DFT results

1. Fe2Pt3Ni3 [P-4m2]: PBEsol magnetic moment per atom 1.16 Bohr magnetons per atom
2. KTlCr₂F₆ [#225]: AM05 magnetic moment per atom 0.80 Bohr magnetons per atom
3. CoZnO2 [Cm]: PBEsol magnetic moment per atom 0.00 Bohr magnetons per atom
4. NiRhF5 [Cmcm]: r2SCAN magnetic moment per atom 0.00 Bohr magnetons per atom
5. FePdNiPt [#123], -1.2% biaxial strain in the (001) plane: PBEsol magnetic moment per atom 1.13 Bohr magnetons per atom
6. rutile-type NiF₂: HSE06 (remark: not the ground state) magnetic moment per atom 0.67 Bohr magnetons per atom
7. FeAu3 [Pm-3m]: r2SCAN (remark: not the ground state) magnetic moment per atom 0.80 Bohr magnetons per atom [experimental value: FeAu3 (alloy, Fm-3m): saturation moment per atom 0.725 μB]
8. PdCo₂Ni [#11]: vdW-DF magnetic moment per atom 1.08 Bohr magnetons per atom
9. V₂IrNiSi₂ [#160]: PBE magnetic moment per atom 0.16 Bohr magnetons per atom
10. MnCr₂CGe [#140]: PBE magnetic moment per atom 0.67 Bohr magnetons per atom
11. LiNiF₄ [#65]: r2SCAN magnetic moment per atom 0.17 Bohr magnetons per atom
12. B2 CuZr, +3% biaxial strain in the (111) plane, other dimensions held: revPBE magnetic moment per atom 0.25 Bohr magnetons per atom